AM05 run on Ag₂MoI₄O₁₄ (space group C2/c) finished: computed band gap = 1.77 eV
HSEsol run on Th3N4 (space group R-3m) finished: computed band gap = 2.28 eV; vs lab value: band gap = 1.7 eV
r2SCANh run on K₂CuGa₃Se₆ (space group C2/c) finished: formation energy = -1.00 eV per atom
OFR2 run on L12 Mn₃Ir finished: spin moment of Mn = 2.83 μB; vs lab value: ordered moment = 2.6 μB (L12 (AuCu3 type), for Mn)